DFT results

formula, space group, case, method, remark, result, expt.
Ti₂Pd₃Ag, "P4mm, No. 99", -, PBEsol, -, lowest optical phonon at the zone centre (negative if imaginary) 89.02 cm⁻¹, -
Ga₃Al₂N₄P, "R3m, No. 160", -0.5% biaxial strain in the (10-10) plane, PET-OMAD-S (machine-learned potential), without LO-TO splitting, top optical phonon 746 cm-1, -
Nb₃MoW₂Ru₃Ni₃, "P1̄, No. 2", -, SevenNet-l3i5 (machine-learned potential), doubtful: it relaxed to a cell whose proportions differ from the given one's by over 8%, energy of formation -0.10 eV/atom, -
V₂Al, "Cmcm, No. 63", "+3% biaxial strain in the (010) plane, other dimensions held", PBEsol, -, lowest optical phonon at the zone centre (negative if imaginary) 137.4 cm⁻¹, -
TiNiAl, P63/mmc, -, HISS, -, calculated band gap 0.00 eV, -
ZrV₂S₄Se₂, "P3̄m1, No. 164", -, r2SCAN+rVV10, -, volume 20.4 Å³/atom, -
Sb2SO6, C2/c, -, AK13, -, mean electron mass 1.62 m_e, -
LaGeN₂F, "Cmcm, No. 63", -, r²SCAN, -, calculated smallest direct gap 1.887 eV, -
TbGeBi, "Cmcm, No. 63", -, HSE06, -, calculated band gap 0.00 eV, -
MnFe₂Pt, "R3̄m, No. 166", -, optB88-vdW, not the ground state, density of states within about 0.2 eV of the Fermi level 0.849 states/eV per atom; mean Fermi velocity 3.277 10⁵ m/s; spin polarisation near the Fermi level -23.85 %; largest spin moment on one atom 3.119 μB, -
YInCu₂O₄, "R3̄m, No. 166", 1 + 1 superlattice, PBEsol, -, bulk modulus 131 GPa, -
Ti₂NSb, "P6₃/mmc, No. 194", -, PBEsol, -, phonon-limited resistivity at 300 K 16.6 μΩ cm, -
Ta3Ti2CN4, P3m1, -, PBEsol, -, energy of formation -1.20 eV/atom, -
Al₂B₃N₅, "I4̄m2, No. 119", +1% biaxial strain in the (100) plane, PET-MAD-S 1.6 (machine-learned potential), -, "energy relative to the unstrained cell 3.371 meV/atom; mean in-plane stress, positive in tension 7.113 GPa", -
NbVN₂, "Imm2, No. 44", -1.2% uniaxial strain along [001], PBEsol, -, longest distance from Nb to its first shell of neighbours 2.153 Å; mean transverse strain 0.274 %, -
Li₇O₂Cl₃, "I4/mmm, No. 139", -, LDA (VWN), -, calculated band gap 4.83 eV, -
Sr₂PdAg, "R3m, No. 160", -, HSE06, -, elastic Debye temperature 136.5 K, -
CsCaP, "P4/nmm, No. 129", -, PET-OMat-S (machine-learned potential), -, shear modulus (Hill average) 11.44 GPa; Young's modulus (Hill average) 29.07 GPa; elastic constant C11 45.23 GPa; elastic constant C12 10.09 GPa; elastic constant C13 12.93 GPa; elastic constant C33 29.89 GPa, -
HfTiTe₆, "Pm, No. 6", -, LDA, doubtful: it includes the strain energy of another functional's geometry, energy of formation -0.56 eV/atom, -
Mg6La4AgAu, Fmm2, -, AM05, -, volume 25.9 Å³/atom, -
MoHf₂C₃, "P3m1, No. 156", -, PBEsol, -, elastic constant C33 295.1 GPa; elastic constant C44 33.21 GPa; Poisson's ratio (Hill average) 0.388; longitudinal speed of sound in a polycrystal 5.162 km/s; transverse speed of sound in a polycrystal 2.205 km/s; elastic Debye temperature 304.8 K, -
K₃In₂I₅, "I4/mmm, No. 139", -, PBEsol, -, energy of formation -1.19 eV/atom, -
InSbO3, R3m, at 4.5 GPa, r²SCAN, -, lowest optical phonon at the zone centre (negative if imaginary) 156.9 cm⁻¹; mean electronic relative permittivity 4.202; long-wavelength refractive index (mean over directions) 2.050, -
WP, "I4₁md, No. 109", -, PBEsol, -, volume 14.3 Å³/atom, WP (Pnma): volume 14.39 Å³/atom (diffraction)
HfZrAu₂, "Pmmm, No. 47", -, LDA, -, volume 18.2 Å³/atom, -
Ca2Cu2PAs, P-6m2, -, r²SCAN, -, lattice constant a 4.087 Å; lattice constant c 7.918 Å; density 4.540 g/cm³; mean distance to the nearest neighbour 2.593 Å; shortest distance from P to its first shell of neighbours 2.359 Å; longest distance from P to its first shell of neighbours 2.359 Å, -
HfZr2S2Se4, P3m1, -1.5% biaxial strain in the (0001) plane, GLLB-SC, -, calculated smallest direct gap 1.587 eV, -
AgCuIn₂Se₄, "I4̄, No. 82", -, r2SCAN+D3(BJ)-ATM+SOC, -, volume 25.9 Å³/atom, -
In₄Sb₃Bi, "Amm2, No. 38", -, r²SCAN, -, volume 36.1 Å³/atom, -
K2MgSiS4, I-42m, -, PBEsol, -, mean electronic relative permittivity 4.253; long-wavelength refractive index (mean over directions) 2.062; birefringence (extraordinary less ordinary index) 0.108, -
Cu2MoBr6, R-3, -1.2% biaxial strain in the (0001) plane, r2SCAN+D3(BJ), -, "density of states within about 0.2 eV of the Fermi level 0.543 states/eV per atom; spin polarisation near the Fermi level 98.39 %; largest spin moment on one atom 1.979 μB; energy relative to the unstrained cell 1.587 meV/atom; mean in-plane stress, positive in tension -0.890 GPa", -
HfSi7, Fm-3m, -, HSE06, -, density of states within about 0.2 eV of the Fermi level 0.352 states/eV per atom, -